Formula	Symmetry	Case	Theory	Result	lab value
AlScO₃	No. 15	-	r²SCAN	volume 9.4 Å³/atom	AlScO3 (Pnma): volume = 9.30 Å³/atom (293 K, diffraction)
ZnMnO₃	No. 155	-	GGA-PBEsol	lattice constant a 4.999 Å; lattice constant c 13.24 Å; density 5.851 g/cm³; mean distance to the nearest neighbour 1.910 Å; shortest distance from Zn to its first shell of neighbours 1.974 Å; longest distance from Zn to its first shell of neighbours 2.218 Å	-
CdHgSeTe	Pmm2	-	GGA-PBE	formation energy -0.35 eV/atom	-
HfTiSi2	Cmmm	at 5 GPa	GGA-PBEsol	density of states within about 0.2 eV of the Fermi level 0.453 states/eV per atom	-